Compound	Symmetry	Method	Volume [Å³/atom]	measured
ordered CaTe$_{0.75}$Se$_{0.25}$	No. 221	PBEsol+D3(BJ)	28.7	-
ScIn3O6	R3	SevenNet-l3i5 (machine-learned potential)	12.9	-
SnPbSi$_{2}$Ge$_{4}$	No. 82	r2SCAN	25.2	-
Ag$_{2}$CeAs$_{2}$	No. 164	PET-OMat-S (machine-learned potential)	22.3	-
ordered ScTaAl$_{0.5}$Ga$_{1.5}$Si$_{2}$	No. 5	PBE	16.6	-
TiGe$_{2}$O$_{6}$	No. 5	LDA+U	14.4	-
ordered Cs$_{0.5}$K$_{0.5}$Sn$_{2}$Cl$_{5}$	No. 97	PET-OMAD-S (machine-learned potential)	28.0	-
KLuS$_{2}$	No. 166	PBE	25.2	volume 24.61 Å³/atom (301 K, diffraction)
ordered In$_{0.5}$Al$_{0.5}$As$_{0.25}$P$_{0.5}$Sb$_{0.25}$	No. 6	PBEsol	25.5	-
LiAlTe$_{2}$	No. 122	PBEsol	29.6	-
ordered Ge$_{0.9}$Sn$_{0.1}$	No. 8	LDA	23.4	-
Ta$_{2}$NbC$_{3}$	No. 71	PET-OMAD-S (machine-learned potential)	11.0	-
Fe4Ni	C2/m	EAM (force field)	11.3	-
HgTe	F-43m	PET-OMat-S+D3(BJ) (machine-learned potential)	35.2	volume 33.50 Å³/atom (diffraction)
rock-salt PbTe	Fm-3m	r2SCAN	34.9	volume 33.73 Å³/atom (diffraction)
corundum V$_{2}$O$_{3}$	No. 167	PBEsol	9.4	volume 9.88 Å³/atom (diffraction)
In$_{2}$B$_{4}$N$_{3}$P$_{3}$	No. 8	PBEsol	11.7	-
ordered Ba$_{2}$AlTa$_{0.5}$Nb$_{0.5}$O$_{6}$	No. 139	PBE	13.1	-
PdCo$_{2}$IrSi$_{8}$	No. 10	MACE-MPA-0 (machine-learned potential)	14.3	-
HfNbN$_{2}$	No. 187	r2SCAN	11.1	-
beta-GaSe	P63/mmc	rev-vdW-DF2	25.0	volume 24.24 Å³/atom (diffraction)
Na$_{3}$SbS$_{4}$	No. 217	PBE	23.9	Na3SbS4 (P-421c): volume 23.39 Å³/atom (diffraction)
PbCdBr4	P2/m	rev-vdW-DF2	32.1	-
SrCo$_{2}$As$_{2}$	No. 139	PBE	18.4	-